InGa3O6 (R3), +1.2% uniaxial strain along [0001]
functional: HSE06@PBE
calculated band gap: 3.4 eV
experiment: In0.5Ga1.5O3 (alloy, monoclinic beta-Ga2O3 type (dominant), C2/m): band gap 4.55 eV (film)

ZnGeN2 (P3m1), +0.8% uniaxial strain along [11-20]
functional: B3LYP
calculated band gap: 0.7 eV
experiment: unstrained ZnGeN2 (Pna21): band gap 3.2 eV

WV$_3$Se$_6$Te$_2$ (P3m1)
functional: PBEsol
calculated band gap: 0.0 eV

TiSn3S4Se4 (P3m1), -2% uniaxial strain along [0001]
functional: PBE+D3(BJ)
remark: doubtful: the gap is so narrow that the bands may be crossed or inverted
calculated band gap: 0.1 eV

9R Li (R-3m)
functional: BLYP
calculated band gap: 0.0 eV
experiment: band gap 0 eV (a metal, no gap)

Pb$_2$HfSnO$_6$ (Pmm2), biaxial ε$_∥$ = +2%, (010) plane
functional: GLLB-SC
calculated band gap: 4.7 eV

zincblende AlP, biaxial ε$_∥$ = +1.6%, (111) plane
functional: WC
calculated band gap: 1.4 eV
experiment: unstrained AlP (F-43m): band gap 2.5 eV

CsCaH$_3$ (Pm-3m), biaxial ε$_∥$ = +2%, (111) plane
functional: GW (G0W0@PBE)
calculated band gap: 5.4 eV

Ta$_3$Ge$_2$Si$_4$ (C2), under uniaxial strain of +2% in the [100] direction
functional: PBEsol
calculated band gap: 0.0 eV

LiCNi$_3$ (Pm-3m), in the MgCNi$_3$ lattice
functional: PBE
calculated band gap: 0.0 eV

TaWMo2P4 (Amm2), +2% biaxial strain in the (001) plane
functional: revTPSS
calculated band gap: 0.0 eV

As$_4$SSe$_3$I$_4$ (Pm)
functional: PBE+D3(BJ)
calculated band gap: 1.0 eV